DFT results

- AlRu2MoN4 in P3m1: MACE-MPA-0 (machine-learned potential) (remark: without LO-TO splitting) ω_max(Γ) 586 cm⁻¹
- rhombohedral NiTe2 (nickel ditelluride) in R-3m: DFT-LDA calculated bandgap energy 0.00 eV; vs measured: NiTe2 (P-3m1): band gap 0 eV (a metal, no gap)
- orthorhombic Au1 O1 Te1 Y1 in Cmme, with the lattice vectors of YAuOSe: HSE calculated minimum direct energy gap 0.909 eV
- Sr2Sb2O7 in Cmcm: MACE-MPA-0+D3(BJ) (machine-learned potential) bulk modulus 120 GPa
- Zr3TiO8 in Pmm2: r²SCAN average volume per atom 11.0 A^3/atom
- trigonal Co4 Ru3 Sn2 in P-3m1: HSE (remark: not the ground state; doubtful: this method may have relaxed the cell to another structure than the given one) magnetization M 1.20 μB/atom
- hexagonal Ge2 Ir3 Nb3 Si1 in P-62m: LAK (remark: doubtful: it includes the strain energy of another functional's geometry) ΔEf -0.65 eV per atom
- rhombohedral In1 N1 Sc2 in R-3m, +2% [0001] uniaxial strain, lateral dimensions fixed: MN15-L average DOS within approximately ±0.2 eV of the Fermi level 0.483 states/eV per atom, Fermi-surface average of vF 4.903 10⁵ m/s
- trigonal Br2 Ge1 La2 in P-3m1, +2.25% shear deformation between [1-100] and [11-20]: MACE-MPA-0+D3(BJ) (machine-learned potential) elastic strain energy 0.840 meV/atom, shear stress 0.372 GPa
- Fe4PtNi3 in C2/m: EAM (force field) shear modulus (VRH average) 46.15 GPa, E_VRH 125.9 GPa, ν_VRH 0.364, longitudinal wave speed cL in a polycrystal 4.480 km s⁻¹, polycrystalline transverse sound velocity 2.072 km s⁻¹, Debye temperature from elastic wave velocities 308.0 K
- hexagonal Cr4 Mo1 N3 in P63/mmc: r²SCAN (remark: not the ground state; doubtful) magnetization M 1.18 μB/atom
- tetragonal Nb1 Ta1 in I41/amd: MS1 average DOS within approximately ±0.4 eV of the Fermi level 1.358 states/eV per atom
- rhombohedral Lu1 O1 Si1 in R-3m, +2.25% shear deformation between [11-20] and [1-100]: WC calculated minimum direct energy gap 1.069 eV
- orthorhombic B3 Ca2 N6 Na1 Sr2 in Fmmm: AM05 average electron effective mass 0.39 m0
- monoclinic Pt2 S6 Se1 Te1 W2 in Cm: HSE (remark: doubtful: it includes the strain energy of another functional's geometry) ΔEf -0.36 eV per atom
- α-ditantalum carbide in P-3m1, (11-20)-plane biaxial strain: +3%: vdW-DF-C09 (remark: doubtful) Fermi-surface average of vF 3.814 10⁵ m/s
- Ag2Zn2AlGaSe6 in P1, -4.5% uniaxial strain along [010], other dimensions held: HISS calculated minimum direct energy gap 1.899 eV, hole eff. mass (directional harmonic avg.) 0.754 m0
- orthorhombic Co1 Fe1 Mn2 in Amm2, (001)-plane biaxial strain: +0.5%: r²SCAN average DOS within approximately ±0.2 eV of the Fermi level 1.270 states/eV per atom, elastic strain energy 0.860 meV/atom, half-trace of the in-plane stress tensor (compression negative) 2.813 GPa
- In4Pd6SnPb in C2/m: PET-OMat-S (machine-learned potential) (remark: without LO-TO splitting) ω_max(Γ) 163 cm⁻¹
- SnSiC4N8 in P-43m: PET-OMat-S (machine-learned potential) average volume per atom 24.7 A^3/atom
- monoclinic Se2 Te1 Zn1 in C2/m, with the lattice vectors of HgTeSe2: sX-LDA calculated bandgap energy 0.40 eV
- monoclinic Po1 Se2 in C2/m: optB88-vdW calculated bandgap energy 0.19 eV
- trigonal Cr1 Na1 Se2 in P-3m1: optPBE-vdW magnetization M 0.75 μB/atom; vs measured: Cr1 Na1 Se2 (R-3m): saturation moment per atom 0.75 μB (single crystal, in a saturating field, 2 K, SQUID magnetometry)
- tetragonal Cu4 Sc3 in I4/mmm: MS-PBEl average DOS within approximately ±0.2 eV of the Fermi level 0.592 states/eV per atom, spin polarization P close to the Fermi level 36.14 %, largest on-site spin moment 0.335 Bohr magnetons